First-principles data

Crystal	Space group	Case	Functional	Result	measured
PtSnBr6	P1	-	rev-vdW-DF2	magnetization M 0.00 μB/atom	-
Pm3Ta2N6	I4/mmm	-	r²SCAN	average volume per atom 14.4 Å³/atom	-
NbBr3F6	C2	-	r²SCAN+rVV10	magnetization M 0.00 μB/atom	-
triclinic Cr₃TiO₆	P1, #1	-	r²SCAN+rVV10	E_form -2.65 eV per atom	-
orthorhombic CsRbO	Pnma, #62	-	r²SCAN	calculated lowest direct bandgap 1.71 eV	-
cubic PuFe₄P₁₂	Im-3, #204	-	r²SCAN	max. atomic moment 4.62 μ_B; J_s 0.20 T; modulus of the electron spin polarization P(E_F) 82 %	-
TlWF7	R3	-	r²SCAN+rVV10	D_calc 6.71 g/cm^3; energy above the convex hull of competing phases -69 meV per atom; E_coh per atom 4.63 eV per atom	-
orthorhombic vanadyl hydroxide	Imm2, #44	-	r²SCAN+rVV10	magnetization M 0.00 μB/atom	-
monoclinic KTlS	P2₁/m, #11	-	r²SCAN+rVV10	magnetization M 0.00 μB/atom	-
HoS	Fm-3m	-	r²SCAN	E_form -2.26 eV per atom	-
triclinic I₆BrCl	P-1, #2	-	r²SCAN+D4	magnetization M 0.00 μB/atom	-
LuBO3	Cmc21	-	r²SCANh	E_form -3.17 eV per atom	-
monoclinic copper(II) metaphosphate	C2/c, #15	-	r²SCAN	average volume per atom 12.5 Å³/atom	-
tetragonal vanadyl molybdate	P4/n, #85	double counting: following, kelvin: 600	PBEsol+DMFT at 600 K, paramagnetic	DMFT bandgap E_g in the PM phase 0.7 eV; maximum persistent local magnetic moment along one axis in the paramagnetic state (DMFT) 0.9 μ_B; largest equal-time local moment ⟨m_z²⟩^(1/2) from dynamical mean-field theory (DMFT) 1.61 μ_B	VMoO5 (P4/n): optical gap = 0.9 eV (direct allowed plot, lower of two edges, photoacoustic spectroscopy)
monoclinic K₄Cu₄AlF₁₅	Pm, #6	-	HSE06	magnetization M 0.00 μB/atom	-
Lu2NiSi3	C2221	-	r²SCAN	E_form -0.82 eV per atom	-
hexagonal lithium orthovanadate	P6₃mc, #186	gap: G0W0	the Bethe-Salpeter equation (on r²SCAN's bands, from G0W0's gap)	calculated excitation energy of the lowest bright exciton (using the G0W0 quasiparticle gap) 4.48 eV	-
tetragonal Sr₂NiNbO₆	I4/mmm, #139	-	r²SCAN	max. atomic moment 1.36 μ_B; J_s 0.00 T; ferromagnetic stabilization energy relative to the lowest competing magnetic order -71.1 meV per magnetic atom	-
monoclinic manganese trifluoride	C2/c, #15	-	r²SCAN+U	maximum spin polarization of the current over all directions 0.0 %; maximal altermagnetic spin-splitting energy 0.00 eV; mean altermagnetic band splitting 0.000 eV; stabilization energy of the best altermagnetic state over the best non-altermagnetic state -57.2 meV per magnetic atom	-
tetragonal EuNi₂Si₂	I4/mmm, #139	-	PBE	incompressibility 107 GPa	-
rhombohedral CoNbCl₆	R-3, #148	-	r²SCAN+U	average volume per atom 22.7 Å³/atom	-
trigonal potassium fluorogermanate	-	-	r²SCAN0	calculated lowest direct bandgap 10.41 eV; D_calc 3.54 g/cm^3; energy above the convex hull of competing phases -68 meV per atom	density = 3.32 g/cm³
cubic Ba₂ScVO₆	Fm-3m, #225	-	r²SCAN+rVV10	average volume per atom 12.9 Å³/atom	-
tetragonal Cs₂HgF₄	I4/mmm, #139	-	r²SCAN+rVV10	D_calc 5.91 g/cm^3; energy above the convex hull of competing phases -16 meV per atom; E_coh per atom 3.29 eV per atom	-
NaBaP	P-62m	gap: HSE06, wavelength: 589, thickness: 500	r²SCAN+rVV10 with independent particles and HSE06's gap, at long wavelengths	index of refraction n(λ → ∞) at the independent-particle level 2.70; long-wavelength birefringence in the independent-particle approximation 0.001	-
LuBi2O4Br	P4/mmm	-	DD-r²SCANH with spin-orbit coupling	calculated bandgap energy 2.61 eV	-
hexagonal V₃SiB₄	P-6m2, #187	-	r²SCAN	incompressibility 252 GPa	-
monoclinic LiOH·H₂O	Cm, #8	-	r²SCAN+rVV10	average volume per atom 7.4 Å³/atom	LiH3O2 (C2/m): volume = 7.59 Å³/atom (diffraction)
rhombohedral Li₅Te₂I	R3m, #160	-	HSEsol	calculated bandgap energy 3.39 eV	-
GdTaO4	P2/c	-	r²SCAN	calculated lowest direct bandgap 4.76 eV	-
orthorhombic NaCaNi₂F₇	Imma, #74	-	r²SCAN+U	magnetization M 0.00 μB/atom	-
monoclinic V₅O₆	C2/m, #12	-	r²SCAN	E_form -2.46 eV per atom	-